DFT results

formula, space group, case, expt., method, remark, cell volume per atom [Å^3/atom]
MgCd3TeSe3, R3m, -, -, hybrid DFT (HSE06), -, 30
PbTi2SnO6, "Fm-3m, #225", at a pressure of 8 GPa, -, MACE-MPA-0 (machine-learned potential), -, 12
TiNbN2, "P4/mmm, #123", -, -, DFT (r2SCAN), -, 10
C7H9N, "C2/c, #15", at a pressure of 6 GPa, "C7H9N (C2/c) at ambient pressure: volume 9.41 Å³/atom (150 K, diffraction)", r2SCAN+D3(BJ), doubtful: the cell isn't fully relaxed, 7
SrB2S4, "R-3, #148", +1% equibiaxial strain in (0001), unstrained SrB2S4 (R-3): volume 21.93 Å³/atom (diffraction), DFT-PBEsol, -, 22
Pb2ZrO2Se2, "I4/mmm, #139", -, -, PET-OMAD-S (machine-learned potential), -, 20
Zr2S3Se, "C2/m, #12", -, -, PET-MAD-S 1.6+D3(BJ) (machine-learned potential), -, 24
alpha-silver gallium oxide, -, -, "AgGaO2 (Pna21): volume 13.59 Å³/atom (293 K, diffraction)", MS-PBEl, -, 12
Pd3Co2In2, "C2/m, #12", -, -, BEEF-vdW, -, 16
NiZnC6N6, "Fm-3m, #225", -, -, SG4, -, 19
Sc4PdCo3, "R-3m, #166", -, -, MACE-MPA-0 (machine-learned potential), -, 16
Sc3Hf2N4, "R-3m, #166", +1% uniaxial deformation along [0001], -, DFT (r2SCAN), -, 13
In3Al2As5, "R-3m, #166", -, -, WC, -, 21
C15 NbCo2, "Fd-3m, #227", +3% uniaxial deformation along [001], unstrained NbCo2 (Fd-3m): volume 12.95 Å³/atom (diffraction), DFT (LDA), -, 12
ramsdellite-type titanium dioxide, -, +3% uniaxial deformation along [010], unstrained TiO2 (Pnma): volume 11.43 Å³/atom (diffraction), DFT-PBEsol, -, 11
TaTiW4, C2/m, -0.8% uniaxial strain along [010], -, DFT (r2SCAN), -, 16